crystal  symmetry  functional  result  measured
LaIrPdGe$_{2}$  P4/nmm  anisotropic Eliashberg theory in r2SCAN  Tc within anisotropic Migdal-Eliashberg theory at the r2SCAN level 2.7 K  -
LiMnO2  Pmmn  r2SCAN+U  volume per atom 9.2 Å^3/atom  volume = 9.23 Å³/atom (diffraction)
BaSrLaBiO$_{6}$  P$\bar{1}$  r2SCAN+rVV10  bulk modulus K 120 GPa  -
Ni$_{2}$PdSi$_{4}$  R$\bar{3}$m  r²SCAN  bulk modulus K 170 GPa  -
TiIrGe  Pnma  anisotropic Eliashberg theory in r2SCAN  Tc within anisotropic Migdal-Eliashberg theory at the r2SCAN level 8.8 K  superconducting temperature = 2.24 K (roughly, by resistivity, susceptibility and heat capacity, on a polycrystal)
CuCd$_{2}$AlSe$_{2}$S$_{2}$  Cm  Boltzmann equation in r2SCAN+rVV10  relative coherence contribution to the lattice thermal conductivity at 300 K (BTE, r2SCAN) 3.32 %; lattice thermal conductivity anisotropy ratio κ$_{max}$/κ$_{min}$ at 300 K (BTE, r2SCAN) 3.37; minimum over directions of the lattice thermal conductivity κ$_{l}$ at 300 K from r2SCAN Boltzmann transport 1.08 W/m·K; mean fractional phonon linewidth at T = 300 K from r²SCAN Boltzmann transport calculations 2.49 %; lattice thermal conductivity (κ$_{xx}$ + κ$_{yy}$ + κ$_{zz}$)/3 at 300 K (r2SCAN, BTE) 2.22 W/m·K  -
Fe$_{6}$RhGe  P4/mmm  r²SCAN  mass per unit volume 8.45 g cm⁻³; formation energy with respect to competing phases 80 meV per atom; cohesive energy 4.73 eV/atom; electronic DOS g(E$_{F}$) 0.58 per eV per atom  -
Cu$_{2}$Ga$_{2}$SeS$_{3}$  C2  r²SCAN  maximum directional lattice thermal conductivity at 300 K from the Boltzmann transport equation with r2SCAN 10.15 W/m·K  -